| Compound | Symmetry | System | experiment | Functional | Result |
|---|---|---|---|---|---|
| triclinic CuBa<sub>2</sub>TeO<sub>6</sub> | P-1, no. 2 | temperature: 300 | - | Boltzmann equation in PET-OMat, on a structure that the potential relaxed and DFT didn't | off-diagonal share of the lattice thermal conductivity at 300 K in an MLIP-based BTE calculation 34.19 %; τ<sub>4ph</sub>⁻¹/τ<sub>tot</sub>⁻¹ for heat-carrying phonons at T = 300 K (machine-learned potential, Boltzmann equation) 20.0 %; phonon MFP at 50% of cumulative κ<sub>L</sub> at 300 K from the Boltzmann transport equation with an MLIP 6.1 nm; κ<sub>ph</sub>(300 K) along a from Boltzmann transport with a machine-learned force field 0.87 W/m·K; κ<sub>ph</sub>,b (300 K, MLIP + BTE) 0.96 W/m·K; κ<sub>ph</sub> ∥ c (300 K, BTE, ML potential) 1.04 W/m·K |
| CaIr2P2 | I4/mmm | (103) surface | - | DFT-r2SCAN | surface energy per unit area 0.59 J/m^2 |
| hexagonal NbSc<sub>3</sub>N<sub>4</sub> | P6<sub>3</sub>/mmc, no. 194 | - | - | DFT-r2SCAN | cell volume per atom 11.0 Å^3/atom |
| orthorhombic BeNd<sub>2</sub>O<sub>4</sub> | Pna2<sub>1</sub>, no. 33 | - | - | DFT-r2SCAN | cell volume per atom 12.1 Å^3/atom |
| tetragonal chromium dioxide (CrO<sub>2</sub>) | I4/m, no. 87 | - | CrO2 (P42/mnm): bulk modulus = 235 GPa (powder, high-pressure X-ray diffraction) | DFT-r2SCAN | incompressibility 134 GPa |
| V5Si3B | P63/mcm | - | - | DFT-r2SCAN | electrical resistivity due to phonon scattering at 300 K in the direction of highest conductivity (r²SCAN plus any spin-orbit coupling correction) 33.96 μΩ·cm |
| monoclinic HfMg<sub>4</sub>N<sub>4</sub> | P2/m, no. 10 | - | - | DFT-r2SCAN | density 4.85 g/cm3; signed distance to the hull of all other phases (positive above) 252 meV atom⁻¹; cohesive energy 4.60 eV per atom |
| (01-14) trigonal Sc<sub>5</sub>O<sub>4</sub> surface | P-3m1, no. 164 | - | - | DFT-r2SCAN | surface energy per unit area 1.18 J/m^2 |
| Ta4ReRu | Cmmm | start: r²SCAN | - | G0W0@r2SCAN | inelastic lifetime τ of 2 eV electrons in the G0W0 approximation 11.0 fs; G0W0 electron inelastic mean free path at 2 eV 4.6 nm; τ<sub>h</sub> at 2 eV (G₀W₀) 14.7 fs; hole λ<sub>inel</sub> (2 eV, G₀W₀) 4.5 nm; G0W0 electron inelastic mean free path at 5 eV 0.9 nm |
| hexagonal AgSrAs | P6<sub>3</sub>/mmc, no. 194 | - | - | a fit to the RPA's screening (on r2SCAN's bands) | inverse screening length 1.24 Å⁻¹ |
| orthorhombic Tl<sub>2</sub>Ge<sub>2</sub>O<sub>5</sub> | Pbcn, no. 60 | - | - | DFT-HSE06 | formation energy -1.37 eV per atom |
| monoclinic RhCuSe<sub>4</sub> | P2<sub>1</sub>/c, no. 14 | - | - | DFT-r2SCAN | formation energy -0.34 eV per atom |
| tetragonal SrSbSe<sub>2</sub>F | P4/nmm, no. 129 | - | - | HSE06 with spin-orbit coupling | signed inversion gap at the HSE06 level (positive if normal, negative if inverted) 4.18 eV; HSE06 band gap including spin–orbit coupling 0.02 eV; HSE06 topological band gap 0.00 eV |
| ferberite (iron tungstate) | P2/c, no. 13 | - | - | r2SCAN+U | net spin moment 0.00 μB/atom |
| Li8ZrW6N12 | P-31m | - | - | DFT-r2SCAN | formation energy -0.91 eV per atom |
| trigonal In<sub>2</sub>Au<sub>3</sub>Lu | P-3m1, no. 164 | - | - | DFT-r2SCAN | width of the spectral range with hyperbolic behavior 0.00 eV; chroma in the L*a*b* color space 3; L* value 89; a* -2; color coordinate b* 2; smallest principal value of ħω_p 5.60 eV |
| tetragonal Hf<sub>3</sub>C<sub>2</sub>N | I4/mmm, no. 139 | - | - | DFT-r2SCAN | modulus of elasticity in shear 206 GPa; Young's modulus 489 GPa |
| CoGa(BO3)2 | R-3 | - | - | r2SCAN+U | incompressibility 227 GPa |
| FeN | P63mc | (10-10) surface | - | DFT-r2SCAN | ionization potential 4.26 eV |
| Bi2CoFeO6 | R3 | - | - | DFT-HSE06 | cell volume per atom 11.7 Å^3/atom |
| tetragonal Au<sub>8</sub>ZnHg<sub>3</sub>O<sub>16</sub> | P-4m2, no. 115 | - | - | DFT-r2SCAN | high-frequency dielectric constant ε<sub>∞</sub> (r2SCAN) 6.21 |
| monoclinic bismuth phosphate (BiPO<sub>4</sub>) | P2<sub>1</sub>/c, no. 14 | temperature: 300 | - | Boltzmann equation in PET-MAD, on a structure that the potential relaxed and DFT didn't | off-diagonal share of the lattice thermal conductivity at 300 K in an MLIP-based BTE calculation 35.73 %; τ<sub>4ph</sub>⁻¹/τ<sub>tot</sub>⁻¹ for heat-carrying phonons at T = 300 K (machine-learned potential, Boltzmann equation) 11.9 %; phonon MFP at 50% of cumulative κ<sub>L</sub> at 300 K from the Boltzmann transport equation with an MLIP 1.8 nm; κ<sub>ph</sub>(300 K) along a from Boltzmann transport with a machine-learned force field 1.21 W/m·K; κ<sub>ph</sub>,b (300 K, MLIP + BTE) 1.29 W/m·K; κ<sub>ph</sub> ∥ c (300 K, BTE, ML potential) 1.51 W/m·K |
| tetragonal Sn<sub>4</sub>PtCo | P4/mmm, no. 123 | - | - | DFT-r2SCAN | density 9.63 g/cm3; signed distance to the hull of all other phases (positive above) 25 meV atom⁻¹; cohesive energy 4.07 eV per atom; total DOS at the Fermi energy 0.27 per eV per atom |
| triclinic W<sub>3</sub>Mg<sub>3</sub>Si<sub>4</sub>O<sub>10</sub>S<sub>6</sub>F<sub>2</sub> | P-1, no. 2 | - | - | r2SCAN+rVV10 | cell volume per atom 13.8 Å^3/atom |